Computed values

| compound | space group | system | functional | volume [Å³ per atom] | experimental value |
|---|---|---|---|---|---|
| IrCu₂ | #71 | - | r²SCAN-L | 12.9 | - |
| Zn₆SeSTe₄ | #23 | -0.8% biaxial strain in the (010) plane | r2SCAN | 23.4 | - |
| Cu3Al5 | P-6m2 | - | optB86b-vdW | 14.3 | - |
| TaNb5C6 | P-6 | - | r2SCAN | 12.2 | - |
| KCuTe | #187 | - | PET-OMat-S (machine-learned potential) | 29.6 | KCuTe (P63/mmc): volume = 28.57 Å³/atom (diffraction) |
| Nb2W4Mo3 | P-3m1 | - | PBEsol | 15.9 | - |
| TiRu5 | Amm2 | - | PBEsol | 13.6 | - |
| Na₃InP₂ | #72 | -3% biaxial strain in the (001) plane | r²SCAN+D3(BJ)-ATM | 22.9 | unstrained Na3InP2 (P21/c): volume = 22.15 Å³/atom (diffraction) |
| ScZrNi₂ | #225 | - | AM05 | 15.6 | - |
| ordered Mg₀.₂₅Zn₀.₇₅S | #156 | - | vdW-DF-cx | 20.4 | - |
| ScSb2Se3SBr | Cm | - | r2SCAN | 26.9 | - |
| La₂Sc₃In₂N₇ | #160 | - | PBEsol | 13.3 | - |
| ordered In₀.₂₅Ga₀.₇₅As | #215 | - | GFN1-xTB (tight binding) | 24.3 | - |
| W₃S₈O | #65 | at 2 GPa | MACE-MPA-0 (machine-learned potential) | 24.7 | - |
| V₃W₂Al | #123 | - | WC | 14.3 | - |
| ordered In₀.₅Ga₀.₅P₀.₅Sb₀.₅ | #160 | +2.4% uniaxial strain along [0001] | WC | 27.8 | - |